PET-MAD-S 1.6 (machine-learned potential) gives SiTaC2 [R-3m] a K_0 of 262 GPa. PET-OMAD-S (machine-learned potential) gives trigonal CdHgSSe [P3m1] a K_0 of 53 GPa. PBEsol gives trigonal B₂NP [P3m1] a K_0 of 222 GPa. PET-OMAD-S (machine-learned potential) predicts that trigonal Mg₃Bi₂ [P3̄m1] (constrained to the Mg₃Sb₂ lattice) has a K_0 of 53 GPa. In experiments on unstrained Mg3Bi2 (trigonal CaAl2Si2-type, P-3m1), the bulk modulus is 37 GPa (300 K, equation of state fit to powder XRD). PET-OMAD-S (machine-learned potential) gives rock-salt NaBr a K_0 of 21 GPa. In experiments on it, the bulk modulus is 19.9 GPa (298 K). PBEsol gives rock-salt KCl [Fm-3m] a K_0 of 19 GPa. As measured, it has a bulk modulus of 18 GPa (cubic, polycrystal, 293 K). PET-MAD-S 1.6 (machine-learned potential) predicts that orthorhombic NbMo₃ [Cmmm] has a K_0 of 165 GPa. PBEsol predicts that Al4SbP3 [P-43m] has a K_0 of 76 GPa. PBEsol gives sphalerite-type CdTe a K_0 of 42 GPa. Experimentally, CdTe (F-43m) has a bulk modulus of 42.4 GPa (cubic, 298 K). r2SCAN gives NbVC2 [P-6m2] a K_0 of 245 GPa. PBEsol predicts that Cu2AlInTe4 [I-4] has a K_0 of 54 GPa. r2SCAN predicts that cubic TiWMoNi [F4̄3m] has a K_0 of 227 GPa. r2SCAN gives α-Al a K_0 of 95 GPa. Experiment gives it a bulk modulus of 70 GPa (typical value). PBEsol predicts that zinc-blende BeS has a K_0 of 97 GPa. In experiments on it, the bulk modulus is 105 GPa. r2SCAN+rVV10 gives InBPSb [R3m] a K_0 of 80 GPa. PBEsol predicts that L21 YCu₂In has a K_0 of 97 GPa. PET-OMAD-S (machine-learned potential) predicts that zinc-blende ZnS [F-43m] has a K_0 of 76 GPa. Experimentally, it has a bulk modulus of 77.1 GPa (cubic). LDA gives O3-NaRhO₂ a K_0 of 143 GPa. PET-OMAD-S (machine-learned potential) predicts that Ag [Fm-3m] (at 3 GPa) has a K_0 of 134 GPa. When Ag (Fm-3m) at ambient pressure is measured, the bulk modulus is 104 GPa (300 K). PBEsol predicts that RbLiI2 [P4/mmm] has a K_0 of 14 GPa. PET-OMat-S (machine-learned potential) gives tetragonal Ti₂CuAl [P4/mmm] a K_0 of 115 GPa. PBEsol gives tetragonal Sc₂AlN₃ [I4/mmm] (uniaxial strain ∥ [001]: +4.5%) a K_0 of 189 GPa. PBEsol predicts that cubic AlAs has a K_0 of 72 GPa. When it is measured, the bulk modulus is 74 GPa (zincblende). PBEsol gives cubic ordered Mg₀.₂₅Zn₀.₇₅Te [P4̄3m] a K_0 of 47 GPa. PBEsol gives orthorhombic K₂Mg₂SbP [Imma] a K_0 of 25 GPa. PET-MAD-S 1.6 (machine-learned potential) gives CaCu2 [I4/mmm] a K_0 of 57 GPa. PET-OMAD-S (machine-learned potential) gives B2 ScRu a K_0 of 141 GPa. PET-OMAD-S (machine-learned potential) gives tetragonal Ta₂Be [I4/mcm] a K_0 of 172 GPa. PET-OMAD-S (machine-learned potential) predicts that BaAgBi [P63/mmc] has a K_0 of 36 GPa. PBE gives cubic Li [Fm3̄m] a K_0 of 14 GPa. When Li (Im-3m) is measured, the bulk modulus is 13.3 GPa (single crystal, from single-crystal elastic constants). LAK gives cubic KTaO₃ [Pm3̄m] a K_0 of 207 GPa. In the lab, it shows a bulk modulus of 235 GPa (cubic perovskite, adiabatic). PET-MAD-S 1.6 (machine-learned potential) gives trigonal ordered Sc₀.₅In₀.₅N [P3m1] a K_0 of 132 GPa.